Compound	Symmetry	Case	Functional	Remark	Maximum spin magnetic moment on a single atom [Bohr magnetons]	lab value
copper metavanadate	P1̄, no. 2	under biaxial strain of -2.4% in the (001) plane	optB86b-vdW+U	-	0.702	CuV2O6 (P-1): ordered moment = 0.72 μB (for Cu, assuming one of two possible magnetic structures, extrapolated to 0 K, by neutron diffraction, on a powder)
La2NiGaO6	C2/m	spins alternating (010) planes	GAM	-	0.709	-
copper chromium disulfide	P6₃/mmc, no. 194	-	TASK	-	3.268	CuCrS2 (R3m): ordered moment = 2.37 μB (for Cr, by neutron diffraction)
Pd₂CrTe₄	C2/m, no. 12	90-degree spiral spin configuration	HSE06	-	3.309	-
LaCmBr₃Cl₃	P6̄, no. 174	[112̄0] axis strained uniaxially by -3%	r2SCAN	-	6.537	-
ilmenite nickel(II) titanate	-	at 8 GPa	HSE06	-	1.706	NiTiO3 (ilmenite, R-3) at ambient pressure: ordered moment = 2.25 μB (for Ni)
silver iron sulfide	P6₃/mmc, no. 194	-	HSE06	-	1.060	-
TiVO₃	R3c, no. 161	-	HSE06	not the ground state	2.408	-